Calculated properties

1. Al6TcSi16SeO48 (P1): r²SCAN+rVV10 formation energy -2.75 eV atom⁻¹
2. cubic Mo₂O₃ (molybdenum oxide) (Ia3̄, no. 206): r²SCAN+U formation energy -1.84 eV atom⁻¹
3. Y2Se3 (Pnma): r²SCAN+rVV10 formation energy -2.19 eV atom⁻¹
4. orthorhombic ScSeS (Pnma, no. 62): r²SCAN+rVV10 formation energy -1.48 eV atom⁻¹
5. cubic Ni₂ZnSi (nickel zinc silicide) (Fm3̄m, no. 225): DFT-r2SCAN formation energy -0.36 eV atom⁻¹
6. trigonal Hf₅Tl₂B₈ (hafnium thallium boride) (P3̄m1, no. 164): DFT-r2SCAN formation energy -0.81 eV atom⁻¹
7. triclinic K₉HC₁₃O(OH)₈ (P1̄, no. 2): DFT-r2SCAN formation energy -0.93 eV atom⁻¹
8. Fe2Co4ZnAl (P4/mmm): DFT-r2SCAN formation energy -0.22 eV atom⁻¹
9. Be2TeSe (Pna21): r²SCAN+rVV10 formation energy -0.67 eV atom⁻¹
10. hexagonal TaTiZrLiC₂S₂ (P6₃mc, no. 186): DFT-r2SCAN formation energy -1.24 eV atom⁻¹
11. monoclinic In₂WO₄ (indium tungsten oxide) (C2, no. 5): r²SCAN+rVV10 formation energy -1.68 eV atom⁻¹
12. RbReO4 (I41/a): DFT-r2SCAN formation energy -2.05 eV atom⁻¹ [lab value: formation enthalpy -1103 kJ/mol (evaluated thermochemical data)]
13. orthorhombic intermetallic MoGaAl (Cmcm, no. 63): r²SCAN+rVV10 formation energy -0.25 eV atom⁻¹
14. trigonal intermetallic Y₃ZrTiPt₃ (P3̄1m, no. 162): DFT-r2SCAN formation energy -1.00 eV atom⁻¹
15. orthorhombic intermetallic Y₅Ni₆Pd₆ (Imm2, no. 44): DFT-r2SCAN formation energy -0.54 eV atom⁻¹
16. monoclinic BaBON (P2₁/c, no. 14): DFT-HSE06 formation energy -2.00 eV atom⁻¹